Computed values

the study of doping limits (r2SCAN, against HSE06's band edges) predicts that Na₂GeSe₃ in P2₁/c, no. 14 has an n-type doping limit (E_CBM − E_F) of 0.81 eV.
r2SCAN meta-GGA gives orthorhombic perovskite erbium aluminate an atomic volume of 10 Å³ per atom.
the study of a defect (r2SCAN+rVV10, against HSE06's band edges, with one trapped carrier's self-interaction removed) predicts that thallium on the lead site in massicot (lead monoxide) has a defect formation energy for a midgap Fermi level, minimized over the allowed atomic chemical potentials of 0.25 eV.
r2SCAN meta-GGA gives In4GeS4 in Pa-3 an enthalpy of formation of -0.6 eV/atom.
r2SCAN meta-GGA gives CuZr₄Se₄S₄ in F4̄3m, no. 216 a density of 4.93 g/cm³, an energy relative to competing phases of 12 meV/atom, a cohesion energy of 5.28 eV/atom and an electronic density of states at the Fermi level N(E_F) of 0.27 per eV per atom.
r2SCAN meta-GGA predicts that HgTi3N2 in P63/mmc has a density of 8.17 g/cm³, an energy relative to competing phases of 17 meV/atom, a cohesion energy of 5.42 eV/atom and an electronic density of states at the Fermi level N(E_F) of 0.26 per eV per atom.
r2SCAN meta-GGA gives Zr₈BN₇ in Fm3̄m, no. 225 a density of 7.04 g/cm³, a cohesion energy of 7.12 eV/atom and an electronic density of states at the Fermi level N(E_F) of 0.316 per eV per atom.
r2SCAN+rVV10 gives the (011) surface of Rb3PS4 in Pnma a specific surface energy of 0.3 J m-2.
optB86b-vdW predicts that BeGeAs₂ in I4̄2d, no. 122 has a theoretical VBM–CBM gap of 0.6 eV.
r2SCAN meta-GGA predicts that CaCuSb in P6₃/mmc, no. 194 has a plasma frequency ω_p along b of 0.44 eV and a plasma frequency for light polarized along c of 0.22 eV.
r2SCAN meta-GGA predicts that a HfCuGa(112̄4) slab in P6₃/mmc, no. 194 has a specific surface energy of 1.8 J m-2.
HSE06 hybrid DFT predicts that 2H-molybdenum ditelluride has a theoretical min. direct gap of 1.41 eV. In the lab, it shows a smallest direct gap of 1.03 eV (room-temperature photoluminescence).
r2SCAN meta-GGA gives a Ni₂Si₃(0001) slab in P6₃/mmc, no. 194 (remark: on (0001), with the saddle 0.04 eV below the gas) an E_a(H₂O(g) dissociative adsorption, r2SCAN) of 0.00 eV.
HSE06 hybrid DFT predicts that LiNb₃O₈ (lithium triniobate) in P2₁/c, no. 14 has a theoretical min. direct gap of 4.69 eV and a theoretical energy gap including spin-orbit interaction of 4.64 eV. Experiment gives it a band gap of 3.71 eV (powder, diffuse reflectance).
r2SCAN meta-GGA gives a neutral vacancy on the nitrogen sublattice in Hf₅N₄ in C2/m, no. 12 (nitrogen-rich environment) a defect formation energy of 3.5 eV.
r2SCAN meta-GGA gives the (010) surface of Hf3HgN in Cmcm an electron work function of 4.6 eV.